Simulation summary

InI, (001)-cut slab, about 12 Å thick, with gold in place of the outermost indium | HSEsol | computed minimum direct band gap: 1.773 eV
monoclinic ordered Ga0.2Al0.8As [Cm, #8] | HSE06@PBE | computed minimum direct band gap: 2.406 eV
monoclinic PtPdF8(100) surface [C2, #5], film 6.7 angstroms in thickness | DFT-LDA (remark: doubtful: the gap is so narrow that the bands may be crossed or inverted) | computed minimum direct band gap: 0.122 eV
HfSnO4, (010)-cut slab, approximately 7 Å in thickness, {100}-oriented with respect to the parent tetragonal axes | HSE06@PBE | computed minimum direct band gap: 3.943 eV
chalcopyrite AgGaS2 [I-42d], (110) surface, 6.0 Å film | DFT (PBEsol) | computed minimum direct band gap: 1.800 eV [experimental value: bulk AgGaS2 (I-42d): band gap = 2.75 eV (298 K)]
rock-salt PbTe(001) surface [Fm-3m, #225], film 12.9 angstroms in thickness | WC (remark: doubtful: the k-points may have missed a band edge, or a crossing of bands) | computed minimum direct band gap: 1.094 eV [experimental value: bulk PbTe (rocksalt, Fm-3m): smallest direct gap = 0.32 eV (300 K)]
alpha-PbO2-type GeO2(100) surface, film 8.6 angstroms in thickness | HSE06@PBE | computed minimum direct band gap: 3.759 eV [experimental value: bulk GeO2 (rutile, P42/mnm): band gap = 4.68 eV (10 K, optical absorption)]
NbSe2Br2 [P-1] | GLLB-SC | computed minimum direct band gap: 1.689 eV